Simulation summary

PdAu2F5 in C2/m, #12 (under uniaxial strain of +2% in the [100] direction) was studied in r²SCAN+D3(BJ) (remark: doubtful), where its lattice constant b equals 10.23 angstrom, its smallest first-neighbour distance of gold equals 2.090 angstrom and its longest Au bond length in the first coordination shell equals 2.090 angstrom.

CoNi4Al5 in P3m1, #156 (pressurized to 4 GPa) was studied in r2SCAN (remark: doubtful), where its V/N equals 12.2 Å³/atom.

CsNbO3 in R3m, #160 was studied in r²SCAN+D3(BJ)-ATM, where its calculated lowest direct bandgap equals 3.972 eV.

ScOBr in Pmmn, #59 was studied in LDA, where its V/N equals 19.0 Å³/atom. When it is measured, the volume is 20.36 Å³/atom (293 K, diffraction).

Within MS1, Ti6Nb3FeRu2 in Cmmm, #65 is found to have a N(E) within ~0.4 eV of EF of 0.814 states/eV per atom.

Within HSE06, Cd3HgS2Se2 in R3m, #160 ((11-20) in-plane biaxial strain of +1.6%) is found to have a relative change in the (11-20) interplanar spacing of -1.471 %.

HgMgSe2 in Cmc21 was studied in TM, where its electron effective mass equals 0.24 m_e.

Within PBEsol, P3Cl14Br in I4/m, #87 is found to have a V/N of 26.0 Å³/atom.

Ni2Se in Cmcm, #63 (under uniaxial strain of +1% in the [001] direction) was studied in PBEsol+DMFT, where its calculated E_gap equals 0.00 eV.

BaAu3Ni2 in P6/mmm, #191 was studied in HSE06, where its V/N equals 19.1 Å³/atom.

Hf2Zr2Al3 in P6/mmm (-1% biaxial strain in the (0001) plane) was studied in N12-SX, where its calculated E_gap equals 0.00 eV.

Within HSE12s, Sn2ZrS4Te2 in P-3m1, #164 (under uniaxial strain of -2.25% in the [11-20] direction) is found to have a calculated E_gap of 0.00 eV.

Within HSE06, Ca2MgCo2 in Immm, #71 (in the unit cell of Ca2MgRh2) is found to have a N(E) within ~0.2 eV of EF of 0.499 states/eV per atom, a spin polarisation of the electronic states near the Fermi level of -21.32 % and a maximum local spin moment of 1.910 μ_B.

Within AM05, CoNi2Sn3 in P-3m1, #164 (in the unit cell of CoNi2Al3) is found to have a N(E) within ~0.2 eV of EF of 0.258 states/eV per atom.

Rb2K2Zn2SnSi in Amm2, #38 was studied in PBEsol, where its V/N equals 33.9 Å³/atom.

Within PBEsol, SrNi3B in Imma is found to have a Debye characteristic temperature from elastic data of 390.3 K.

MnFe4Al3 in P4/mmm, #123 (under uniaxial strain of +2% in the [001] direction) was studied in HISS (remark: doubtful: it relaxed to a cell whose proportions differ from the given one's by over 8%), where its calculated E_gap equals 0.00 eV.

Within PET-OMat-S (machine-learned potential), CdHgZn2S4 in Ama2, #40 is found to have a bulk modulus K of 59 GPa.

Within PBEsol, LiVRhTl in F-43m, #216 (in the unit cell of LiTaRhTl) is found to have an elastic stiffness c44 of 28.52 GPa, a νH of 0.390, a polycrystalline longitudinal sound velocity of 3.830 km/s, a polycrystalline shear wave velocity of 1.625 km/s and a Debye characteristic temperature from elastic data of 218.2 K.

HfTiPt9In in I4/mmm, #139 (pressurized to 4 GPa) was studied in optPBE-vdW, where its N(E) within ~0.4 eV of EF equals 0.434 states/eV per atom.

SrNiSeO6 in P312, #149 was studied in r2SCAN, where its V/N equals 12.3 Å³/atom.

Ti2Rh2CoCuAl2 in P-4m2 was studied in PET-OMat-S (machine-learned potential), where its elastic stiffness c44 equals 92.79 GPa, its νH equals 0.331, its polycrystalline longitudinal sound velocity equals 5.888 km/s, its polycrystalline shear wave velocity equals 2.963 km/s and its Debye characteristic temperature from elastic data equals 412.3 K.

Within GW (G₀W₀@PBEsol), Tl2RbAsF6 in Fm-3m, #225 is found to have a R(589 nm) of 6.644 %, a refractive index at a wavelength of 589 nm of 1.694, an extinction coefficient k at 589 nm of 0.000, a refractive index at a wavelength of 193 nm of 2.055 and an extinction coefficient k at 193 nm of 0.060.

PbSnO3 in P4/mbm, #127 was studied in PBEsol, where its calculated lowest direct bandgap equals 2.547 eV. Measurements on PbSnO3 (Fd-3m) find a band gap of 2.8 eV (powder, UV-vis diffuse reflectance).

Within HSE06, YTaN2O in P4mm, #99 is found to have a V/N of 14.0 Å³/atom.

Within mBEEF, Ba2AlNbO6 in Fm-3m, #225 (remark: doubtful) is found to have a direction-averaged hole mass mh (harmonic mean) of 1.293 m_e.

Within HSE06, KNaSr2Cl6 in R3, #146 (under uniaxial strain of +1.5% in the [11-20] direction) is found to have a mean ε_trans of -0.553 %.

Within HSE06, In2Au4BiSb in Amm2, #38 is found to have a N(E) within ~0.4 eV of EF of 0.325 states/eV per atom.

C18H10Cl2N2O4 in P21/c (at 1.5 GPa) was studied in SCAN+rVV10, where its V/N equals 9.1 Å³/atom. Experiment gives C18H10Cl2N2O4 (P21/c) at ambient pressure a volume of 10.73 Å³/atom (305 K, diffraction).

Nb6CuP2 in P-62m, #189 was studied in r2SCAN, where its N(E) within ~0.2 eV of EF equals 0.779 states/eV per atom, its elastic stiffness c11 equals 147.0 GPa, its elastic stiffness c12 equals 323.3 GPa, its elastic stiffness c13 equals 143.8 GPa, its elastic stiffness c33 equals 291.6 GPa and its elastic stiffness c44 equals 91.25 GPa.

Within r2SCAN, La2Ru2SnSi in P4mm, #99 is found to have a calculated E_gap of 0.00 eV.

ordered GaTe0.5S0.5 in R3m, #160 (under uniaxial strain of -1% in the [1-100] direction) was studied in r²SCAN+D3(BJ) (remark: doubtful), where its direction-averaged hole mass mh (harmonic mean) equals 0.350 m_e.